Calculated properties

rutile (titania), +0.75% biaxial strain in the (001) plane by WC (remark: without LO-TO splitting) => highest Γ-point phonon frequency 791 cm⁻¹; vs experiment: unstrained TiO2 (rutile, P42/mnm): highest zone-centre phonon = 826 cm⁻¹ (single crystal, B2g mode)
CoCuAl (Pmmm, #47) by EAM (force field) (remark: without LO-TO splitting) => highest Γ-point phonon frequency 351 cm⁻¹
MgSiN<sub>2</sub> (magnesium silicon nitride) (R3m, #160) by PW91 (remark: without LO-TO splitting) => highest Γ-point phonon frequency 1029 cm⁻¹; vs experiment: MgSiN2 (wurtzite-derived orthorhombic, Pna21): highest zone-centre phonon = 1026 cm⁻¹ (powder, Raman)
Ac<sub>3</sub>Ge (P6<sub>3</sub>/mmc, #194) by PET-OMat-S (machine-learned potential) (remark: without LO-TO splitting) => highest Γ-point phonon frequency 109 cm⁻¹
CdI2-type MgI2 (P-3m1), -0.8% biaxial strain in the (0001) plane by rVV10 (remark: without LO-TO splitting) => highest Γ-point phonon frequency 253 cm⁻¹
cinnabar-type mercuric telluride, +2% biaxial strain in the (0001) plane, other dimensions held by DFT-PBE (remark: without LO-TO splitting) => highest Γ-point phonon frequency 172 cm⁻¹; vs experiment: HgTe (zinc blende, F-43m): highest zone-centre phonon = 116 cm⁻¹ (film, 1.5 K, resonant Raman scattering)
Al3InN4 (Pm-3m), -3% uniaxial strain along [110] by PET-OMat-S (machine-learned potential) (remark: without LO-TO splitting) => highest Γ-point phonon frequency 786 cm⁻¹
NaAgAs (P6<sub>3</sub>/mmc, #194) by PET-MAD-S 1.6 (machine-learned potential) (remark: without LO-TO splitting) => highest Γ-point phonon frequency 234 cm⁻¹